First-principles data

InGa$_{5}$P$_{2}$As$_{4}$ (space group Pm) / PET-OMAD-S (machine-learned potential) (remark: without LO-TO splitting) / highest phonon wavenumber at q = 0 (without LO–TO splitting) 347 cm⁻¹
SnGe$_{3}$O$_{8}$ (space group Cmmm), -1.5% strain applied along the [001] axis / PBE (remark: without LO-TO splitting) / highest phonon wavenumber at q = 0 (without LO–TO splitting) 776 cm⁻¹
cadmium telluride, under biaxial strain of +1% in the (111) plane / bond-order (force field) (remark: without LO-TO splitting) / highest phonon wavenumber at q = 0 (without LO–TO splitting) 182 cm⁻¹ [expt.: unstrained CdTe (F-43m): highest zone-centre phonon = 141 cm⁻¹ (Raman scattering)]
Ir$_{2}$Pd (space group I4/mmm), under biaxial strain of -1.6% in the (001) plane / PET-OMat-S (machine-learned potential) (remark: without LO-TO splitting) / highest phonon wavenumber at q = 0 (without LO–TO splitting) 193 cm⁻¹
cubic zirconium monocarbide / r²SCAN (remark: without LO-TO splitting) / highest phonon wavenumber at q = 0 (without LO–TO splitting) 403 cm⁻¹ [expt.: zone-centre TO phonon = 13 THz (zone-centre optical mode, TO and LO not distinguished)]
rutile hafnium dioxide, +1.6% biaxial strain parallel to (001), zero out-of-plane strain / PBEsol (remark: without LO-TO splitting) / highest phonon wavenumber at q = 0 (without LO–TO splitting) 759 cm⁻¹ [expt.: unstrained HfO2 (P21/c): highest zone-centre phonon = 773 cm⁻¹ (Raman scattering)]
zirconium monosilicide (space group F$\bar{4}$3m), at a pressure of 12 GPa / PBEsol (remark: without LO-TO splitting) / highest phonon wavenumber at q = 0 (without LO–TO splitting) 372 cm⁻¹
copper(II) oxide (space group P4$_{2}$/mmc), under biaxial strain of +0.75% in the (001) plane / PBE (remark: without LO-TO splitting) / highest phonon wavenumber at q = 0 (without LO–TO splitting) 524 cm⁻¹ [expt.: unstrained CuO (monoclinic (tenorite), C2/c): highest zone-centre phonon = 625 cm⁻¹ (powder, 300 K, Raman spectroscopy)]
trigonal Se (space group P3121) / r²SCAN+rVV10 (remark: without LO-TO splitting) / highest phonon wavenumber at q = 0 (without LO–TO splitting) 230 cm⁻¹ [expt.: highest zone-centre phonon = 233 cm⁻¹ (trigonal, vibrational spectroscopy)]
Hf$_{3}$ZrO$_{8}$ (space group P$\bar{4}$2m), -1% strain applied along the [001] axis / r²SCAN (remark: without LO-TO splitting) / highest phonon wavenumber at q = 0 (without LO–TO splitting) 728 cm⁻¹
AlGa$_{2}$P$_{3}$ (space group I$\bar{4}$m2), under biaxial strain of +1% in the (001) plane / PBEsol (remark: without LO-TO splitting) / highest phonon wavenumber at q = 0 (without LO–TO splitting) 437 cm⁻¹
Na$_{2}$Ba$_{6}$BiSbO$_{12}$ (space group R$\bar{3}$) / SevenNet-l3i5 (machine-learned potential) (remark: without LO-TO splitting) / highest phonon wavenumber at q = 0 (without LO–TO splitting) 557 cm⁻¹
CaZrCo$_{4}$Si$_{4}$ (space group C2/m) / PET-OMat-S (machine-learned potential) (remark: without LO-TO splitting) / highest phonon wavenumber at q = 0 (without LO–TO splitting) 438 cm⁻¹
LiMg$_{2}$Cd$_{3}$O$_{8}$ (space group R3m) / SevenNet-0 (machine-learned potential) (remark: without LO-TO splitting) / highest phonon wavenumber at q = 0 (without LO–TO splitting) 510 cm⁻¹
layered α-lithium metaaluminate / MACE-MPA-0 (machine-learned potential) (remark: without LO-TO splitting) / highest phonon wavenumber at q = 0 (without LO–TO splitting) 695 cm⁻¹
Pb$_{3}$S$_{2}$Se (space group I4/mmm) / PET-OMAD-S (machine-learned potential) (remark: without LO-TO splitting) / highest phonon wavenumber at q = 0 (without LO–TO splitting) 177 cm⁻¹
GeSnSe$_{4}$, 2D form, isotropic in-plane strain of +1.6% / PET-OMAD-S (machine-learned potential) (remark: without LO-TO splitting) / highest phonon wavenumber at q = 0 (without LO–TO splitting) 266 cm⁻¹
MgZnSi2O6 (space group R3) / PBEsol (remark: without LO-TO splitting) / highest phonon wavenumber at q = 0 (without LO–TO splitting) 773 cm⁻¹
Sb3AsSe3 (space group R3m), on the lattice of Tl3AsSe3 / PBEsol (remark: without LO-TO splitting) / highest phonon wavenumber at q = 0 (without LO–TO splitting) 220 cm⁻¹
In$_{2}$Ga$_{4}$AlP$_{7}$ (space group Imm2) / PET-OMat-S+D3(BJ) (machine-learned potential) (remark: without LO-TO splitting) / highest phonon wavenumber at q = 0 (without LO–TO splitting) 448 cm⁻¹
RhIrAl$_{2}$ (space group P4/mmm) / SevenNet-0 (machine-learned potential) (remark: without LO-TO splitting) / highest phonon wavenumber at q = 0 (without LO–TO splitting) 390 cm⁻¹
B2 CoGa (space group Pm$\bar{3}$m) / r²SCAN (remark: without LO-TO splitting) / highest phonon wavenumber at q = 0 (without LO–TO splitting) 244 cm⁻¹
CdHgSSe (space group P3m1), under biaxial strain of +2% in the (0001) plane / LDA (remark: without LO-TO splitting) / highest phonon wavenumber at q = 0 (without LO–TO splitting) 251 cm⁻¹
Li$_{2}$PbSnTe$_{4}$ (space group I$\bar{4}$) / PET-OMAD-S (machine-learned potential) (remark: without LO-TO splitting) / highest phonon wavenumber at q = 0 (without LO–TO splitting) 335 cm⁻¹
fluorite-type CoSi2 (space group Fm-3m), -1.5% biaxial strain in the (001) plane / PET-OMAD-S (machine-learned potential) (remark: without LO-TO splitting) / highest phonon wavenumber at q = 0 (without LO–TO splitting) 349 cm⁻¹
BiSbI$_{6}$, 2D form, isotropic in-plane strain of +1.6% / LDA (remark: without LO-TO splitting) / highest phonon wavenumber at q = 0 (without LO–TO splitting) 171 cm⁻¹
rock-salt NaBr (space group Fm-3m), +1.2% biaxial strain in the (001) plane / PET-OMat-S+D3(BJ) (machine-learned potential) (remark: without LO-TO splitting) / highest phonon wavenumber at q = 0 (without LO–TO splitting) 153 cm⁻¹ [expt.: NaBr (Fm-3m): highest zone-centre phonon = 135 cm⁻¹ (film, far-infrared transmission)]
Cu$_{2}$InAlO$_{4}$ (space group P$\bar{3}$m1), under biaxial strain of +1% in the (10$\bar{1}$0) plane / PBEsol (remark: without LO-TO splitting) / highest phonon wavenumber at q = 0 (without LO–TO splitting) 725 cm⁻¹
CaSrZr$_{2}$O$_{6}$ (space group P4/mmm) / SevenNet-0 (machine-learned potential) (remark: without LO-TO splitting) / highest phonon wavenumber at q = 0 (without LO–TO splitting) 793 cm⁻¹
Ti$_{2}$Nb$_{2}$Co$_{5}$Ni (space group P4/mmm) / SevenNet-0 (machine-learned potential) (remark: without LO-TO splitting) / highest phonon wavenumber at q = 0 (without LO–TO splitting) 222 cm⁻¹
SrZnF$_{4}$ (space group P4/mmm) / PBEsol (remark: without LO-TO splitting) / highest phonon wavenumber at q = 0 (without LO–TO splitting) 421 cm⁻¹
ScCu$_{2}$AlO$_{4}$ (space group P$\bar{3}$m1) / PBEsol (remark: without LO-TO splitting) / highest phonon wavenumber at q = 0 (without LO–TO splitting) 760 cm⁻¹